DFT results

| formula | space group | case | method | remark | result | lab value |
|---|---|---|---|---|---|---|
| CdMn₃O₄ | Pmmm | - | MACE-MPA-0 (machine-learned potential) | not the ground state; without LO-TO splitting | highest optical phonon frequency at Γ 439 cm^-1 | - |
| MnAl2SnO6 | R3 | - | rigid-ion Morse (force field) | - | c44 74.03 GPa; Poisson's ratio ν_H in the Hill approximation 0.288; polycrystalline P-wave velocity 7.464 km/s; transverse elastic wave velocity in the polycrystal 4.071 km/s; Debye temperature from elastic constants 627.1 K | - |
| Nb₂TaTe₈W | P6̄m2 | - | PBEsol+DMFT | - | theoretical band gap E_g 0.00 eV | - |
| BeGeNa₂P₂ | P3m1 | - | PET-OMAD-S (machine-learned potential) | without LO-TO splitting | highest optical phonon frequency at Γ 662 cm^-1 | - |
| GeMn₂ | P6₃/mmc | spins alternating (11-20) planes | HSE12s | doubtful: it includes the strain energy of another functional's geometry | energy relative to the FM-initialized state -65.75 meV per Mn atom | - |
| CsCuF6 | R-3 | +0.5% biaxial strain in the (10-10) plane | DFT (PBEsol) | - | strain-induced change in total energy -0.190 meV/atom; average in-plane stress (tensile positive) 0.155 GPa | - |
| W3Au | Pm-3n | -1.6% uniaxial strain along [111] | DFT (r2SCAN) | doubtful | electronic density of states near the Fermi level (within about 0.2 eV) 0.576 states/eV per atom; strain-induced change in total energy 1.083 meV/atom | - |
| AgBrOPb | P4/nmm | at 1 GPa | r2SCAN+rVV10 | - | volume 25.2 Å3/atom | - |
| Fe4Pt3Mn | Pmmm | - | DFT (PBEsol) | - | theoretical band gap E_g 0.00 eV | - |
| ordered PbSnAs₀.₅Sb₁.₅ | C2/m | - | PET-OMAD-S (machine-learned potential) | - | lowest optical-branch frequency at the BZ center (negative for an imaginary mode) 50.41 cm^-1 | - |
| ordered CoGa₀.₈Al₀.₂ | P4/mmm | +0.75% uniaxial strain along [110] | PET-OMat-S (machine-learned potential) | - | strain-induced change in total energy 0.373 meV/atom; uniaxial normal stress (compression negative) 1.373 GPa | - |
| wurtzite-derived N₃PZn₂ | - | +2% biaxial strain in the (001) plane | PBEsol+D3 | - | theoretical band gap E_g 2.44 eV | N3PZn2 (Cmc21): optical gap 3.7 eV (at an unstated temperature, by diffuse reflectance spectroscopy, on a powder) |
| GePtSi | Imma | - | MACE-MPA-0 (machine-learned potential) | - | VRH shear modulus G 31.01 GPa; modulus of elasticity (Hill average) 86.58 GPa; highest Γ-point phonon frequency of the simulation cell 311.8 cm^-1; E − E(P4/nmm ordering) 38.40 meV/atom; Poisson's ratio ν_H in the Hill approximation 0.396; polycrystalline P-wave velocity 4.400 km/s | - |
| Ba2BiTaO6 | C2/m | - | DFT (r2SCAN) | - | CBM effective mass 0.50 m_0 | - |
| Fe2CrCSn | P4/mmm | -1% biaxial strain in the (001) plane | DFT (r2SCAN) | doubtful | orbital magnetic moment μ_L of the most magnetic species 0.006 μ_B; strain-induced change in total energy 2.798 meV/atom; average in-plane stress (tensile positive) -4.160 GPa | - |
| Ge₂Mo₅Ti | P4̄m2 | - | DFT (r2SCAN) | - | volume 15.1 Å3/atom | - |